| crystal | space group | system | method | remark | result | expt. |
|---|---|---|---|---|---|---|
| CdZn₂Te₃ | P3m1 | +2% axial strain along [1-100] at fixed cross-section | DFT (LDA) | - | mean electron mass 0.07 m_e | - |
| In₅AlP₄As₂ | P3m1 | biaxial ε∥ = -2%, (0001) plane | MACE-MPA-0 (machine-learned potential) | - | volume 25.8 Å³/atom | - |
| Nb₅CN₄ | R-3m | - | DFT-PBEsol | - | density of states within about 0.2 eV of the Fermi level 0.428 states/eV per atom | - |
| ZrHf2SiO8 | Imm2 | - | DFT-PBEsol | - | density 7.424 g/cm³; mean distance to the nearest neighbour 1.911 Å; lattice constant a 6.580 Å; lattice constant b 6.638 Å; lattice constant c 6.189 Å; mean distance from the Zr site to its 6 nearest neighbours 2.082 Å | - |
| SnO₂ (tin dioxide) | P3₂21 | - | DFT-PBEsol | - | volume 16.5 Å³/atom | SnO2 (P42/mnm): volume 11.92 Å³/atom (diffraction) |
| 3R-MoSe2 | R3m | -0.75% biaxial strain in the (0001) plane | DFT (LDA) | - | mean electron mass 0.50 m_e | MoSe2 (P63/mmc): electron mass 0.8 m_e (monolayer) |
| Ni₂PCl | P3m1 | keeping the Mn₂PCl lattice | DFT-PBEsol | - | net moment 0.19 μB/atom | - |
| thortveitite-type yttrium disilicate | - | - | DFT-PBE | - | shortest distance from Y to another atom 2.257 Å | - |
| TiSiO₄ (titanium orthosilicate) | Cmmm | - | DFT-PBE | - | lowest optical phonon at the zone centre (negative if imaginary) 25.88 cm⁻¹ | - |
| Na₂Li₂OI₂ | I4/mmm | - | SevenNet-0 (machine-learned potential) | - | elastic constant C44 8.38 GPa | - |
| zinc-blende Si₀.₅Ge₀.₅ | - | - | DFT (LDA) | - | volume 20.6 Å³/atom | - |
| L12 Pd₃Au | - | biaxial ε∥ = -1%, (110) plane | EAM (force field) | - | energy relative to the unstrained cell 2.152 meV/atom; mean in-plane stress, positive in tension -2.260 GPa | - |
| WS₂ (tungsten disulfide) | - | ultrathin sheet, biaxially strained in plane by -1.5% | PET-OMAD-S (machine-learned potential) | - | energy relative to the unstrained cell 7.294 meV/atom; mean in-plane stress, positive in tension -2.787 N/m | - |
| kochkarite (PbBi₄Te₇) | - | external pressure of 4 GPa | DFT (LDA) | - | calculated smallest direct gap 0.248 eV | PbBi4Te7 (P-3m1) at ambient pressure: band gap 0.2 eV |
| C (carbon) | R-3m | biaxial ε∥ = -2%, (0001) plane | rev-vdW-DF2 | without LO-TO splitting | top optical phonon 1682 cm-1 | unstrained C (diamond, Fd-3m): highest zone-centre phonon 1332 cm⁻¹ (single crystal, T2g, Raman) |
| LiCdAuSn | F-43m | - | optB88-vdW | - | density of states within about 0.2 eV of the Fermi level 0.260 states/eV per atom | - |
| ZrRuPdSi₂ | I-4m2 | - | DFT-PBE | - | energy of formation -0.77 eV/atom | - |
| In4Te2SeS | P3m1 | +4.5% biaxial strain in the (0001) plane | PBE+D3(BJ) | - | energy relative to the unstrained cell 22.81 meV/atom; mean in-plane stress, positive in tension 2.415 GPa | - |
| ordered In₀.₅Ga₀.₅AlO₃ | Cm | - | MACE-MPA-0 (machine-learned potential) | - | bulk modulus 152 GPa | - |
| TiVO4 | Imm2 | - | DFT-PBE | - | density 3.950 g/cm³; mean distance to the nearest neighbour 1.915 Å; lattice constant a 3.703 Å; lattice constant b 3.835 Å; lattice constant c 9.637 Å; shortest distance from V to another atom 1.893 Å | - |
| NbTiGe₂ | Pmmm | - | DFT-PBEsol | - | energy of formation -0.43 eV/atom | - |
| YTi₄Cu₃O₁₂ | Im-3 | -0.8% axial strain in the [111] direction | DFT-PBE | - | net moment 0.10 μB/atom | - |
| ordered Sc₀.₂₅Ga₀.₂₅Al₀.₅N | Cm | external pressure of 2.5 GPa | DFT-PBE | - | mean electron mass 0.29 m_e | - |
| In2AlPSb2 | Cm | -0.8% biaxial strain in the (001) plane | optB88-vdW | - | volume 30.4 Å³/atom | - |